Simulation summary

Within LDA, Mo4SSe5Te2 [Pm, no. 6] (ε = -2.25% along [010], all other strain components zero) is found to have a calculated Eg (direct) of 0.926 eV.
Within r2SCAN, WMoSe2Te2 [P3m1, no. 156] is found to have a calculated Eg (direct) of 1.256 eV.
Within r2SCAN, ZnRh2O4 [Fd-3m] is found to have a calculated Eg (direct) of 1.360 eV. As measured, it has an optical gap of 2.1 eV (absorption onset, p-type).
Within B3LYP, LiCl [F-43m] is found to have a calculated Eg (direct) of 7.772 eV. As measured, LiCl (Fm-3m) has a band gap of 9.5 eV (approximate, exciton absorption not clearly separated, optical absorption).
Within r2SCAN, a two-dimensional structure of HfZrSe4 (under an in-plane biaxial strain of +2.4%) is found to have a calculated Eg (direct) of 1.043 eV.
Within r2SCAN, Mg2SnSiN4 [I-4] (at 4 GPa) is found to have a calculated Eg (direct) of 3.102 eV.
InGaN2 [P3m1, no. 156] was studied in GW (G₀W₀@PBE), where its calculated Eg (direct) equals 0.923 eV. As measured, In0.5Ga0.5N (alloy, wurtzite, P63mc) has a band gap of 1.75 eV (film, 295 K, optical absorption).
TiSiO4 [Cmmm] was studied in r2SCAN, where its calculated Eg (direct) equals 1.494 eV.
TaNbO5 [Pmm2] was studied in HSE06@PBE, where its calculated Eg (direct) equals 4.557 eV.
LaLuNb2O8 [C2, no. 5] was studied in HSE06@PBE, where its calculated Eg (direct) equals 5.735 eV.
Ge3SiO8 [P2, no. 3] (+4.5% [100] uniaxial strain) was studied in LDA, where its calculated Eg (direct) equals 1.638 eV.
alpha-bismuth selenide was studied in PBE+D3(BJ), where its calculated Eg (direct) equals 0.155 eV. As measured, it has a band gap of 0.28 eV (tetradymite type).
Cd3ZnTe2Se2 [Amm2, no. 38] (-2.4% [001] uniaxial strain) was studied in HSE06@PBE, where its calculated Eg (direct) equals 1.232 eV.
Within r2SCAN, kieserite-type MgH2SeO5 is found to have a calculated Eg (direct) of 4.559 eV.
GeTiO3 [R-3, no. 148] (ε_biax = -1% in the (0001) plane) was studied in PBEsol, where its calculated Eg (direct) equals 1.529 eV.
Within r2SCAN, defect chalcopyrite cadmium indium telluride is found to have a calculated Eg (direct) of 1.353 eV. As measured, CdIn2Te4 (I-4) has a smallest direct gap of 1.25 eV.
Within HSE06@PBE, scheelite strontium tungstate (+3.6% [001] uniaxial strain) is found to have a calculated Eg (direct) of 6.256 eV.
Within PBEsol, ZrGe3O8 [P2/m, no. 10] (lattice fixed to that of ZrTi3O8) is found to have a calculated Eg (direct) of 0.881 eV.
LuSi2TaO8 [I-4] (+1.2% biaxial strain in the (001) plane) was studied in HSE06@PBE, where its calculated Eg (direct) equals 5.421 eV.
α-quartz germanium dioxide was studied in PBEsol0, where its calculated Eg (direct) equals 6.064 eV. As measured, it has a band gap of 6.6 eV (hexagonal, quartz type).
Within PW91, wurtzite SiGe [P63mc, no. 186] is found to have a calculated Eg (direct) of 0.372 eV.
Within PBEsol+D3, a two-dimensional structure of cadmium fluoride (CdF2) is found to have a calculated Eg (direct) of 3.915 eV.
GeSi3 [Cm, no. 8] (ε = +1.5% along [100], all other strain components zero) was studied in HSE06@PBE, where its calculated Eg (direct) equals 1.275 eV.
Within PBEsol, LuGaO3 [P3m1, no. 156] (remark: doubtful) is found to have a calculated Eg (direct) of 1.439 eV.
MgSn3O4 [Amm2, no. 38] was studied in HSE06 (remark: doubtful: the cells may differ in a second way, such as a distortion that only some of them made, so their differences needn't come from the stated change), where its calculated Eg (direct) equals 1.212 eV.
Within HSE06@PBE, α-NaS [P-62m] (+2% biaxial strain in the (0001) plane) is found to have a calculated Eg (direct) of 2.768 eV.
Ga4AlAs5 [Cm] was studied in PBE0@PBE, where its calculated Eg (direct) equals 1.675 eV. In the lab, Al0.2Ga0.8As (alloy, F-43m) shows a band gap of 1.76 eV (film, low temperature, -400 mV bias, photocurrent onset).
silver chloride (AgCl) [P63mc, no. 186] was studied in HSEsol, where its calculated Eg (direct) equals 2.505 eV. Measurements on AgCl (Fm-3m) find a smallest direct gap of 5.1 eV (roughly, at an unstated temperature, from the absorption edge).
WMoS4 [P-6m2, no. 187] was studied in PBE0, where its calculated Eg (direct) equals 2.875 eV. Experiment gives WMoS4 (alloy, P63/mmc) a smallest direct gap of 1.85 eV (photoluminescence).
Mg2ZnO3 [C2/m, no. 12] was studied in PBE+D3(BJ), where its calculated Eg (direct) equals 3.414 eV.
Within PBE+D3(BJ), Pb2ZnI6 [P3m1] (on the lattice of Pb2CdI6) is found to have a calculated Eg (direct) of 1.640 eV.
SnGeSeTe [R3m, no. 160] was studied in HSE06@PBE, where its calculated Eg (direct) equals 0.735 eV.